DFT results

tetragonal TaV3Rh4 (space group I4/mmm) | DFT-HSE06 | average volume per atom: 14 Å^3/atom
orthorhombic ZrMoSe4 (space group Pmmn) | DFT-PBEsol | N(E) within ~0.4 eV of E_F: 0.623 states/eV per atom
trigonal Ba2SrAs2 (space group P-3m1) | DFT-PBEsol (remark: doubtful) | low-frequency dielectric constant: 21
rhombohedral Zr3N2 (space group R-3m), at 4.5 GPa | DFT-HSE06 | theoretical energy gap: 0.0 eV
YIn2Ga2N5 (space group Imm2) | DFT-PBEsol | average electron effective mass: 0.11 mₑ
Pt2Mo-type VNi2, +2% uniaxial strain along [001] | PET-OMAD-S (machine-learned potential) (remark: without LO-TO splitting) | highest-frequency Γ mode without LO–TO splitting: 276 cm-1
orthorhombic MnCoIrSn (space group Pmmm) | PBEsol+DMFT | long-time d-shell moment in the paramagnet (maximum over sites): 3.572 Bohr magnetons | largest equal-time local magnetic moment of any d shell: 3.724 Bohr magnetons
RbAuO2 (space group Cmcm) | DFT-PBEsol | average volume per atom: 22 Å^3/atom [experiment: volume 20.89 Å³/atom (diffraction)]
orthorhombic SrHfO3 (space group Cmcm), +3% biaxial strain in the (001) plane, other dimensions held | DFT-PBEsol | total energy per atom referenced to zero strain: 23.41 meV atom⁻¹ | average in-plane stress (tensile positive): 8.753 GPa
NaScO2 (space group P63/mmc) | DFT-PBEsol (remark: without LO-TO splitting) | highest-frequency Γ mode without LO–TO splitting: 614 cm-1
Mo2CSi (space group Pmm2) | HSE12+SOC | theoretical energy gap: 0.0 eV
CrB-type NiB, +4.5% shear strain between [010] and [100] | BEEF-vdW | N(E) within ~0.2 eV of E_F: 0.311 states/eV per atom | avg. Fermi velocity v_F: 4.377 10⁵ m/s | total energy per atom referenced to zero strain: 6.523 meV atom⁻¹ | τ: 5.700 GPa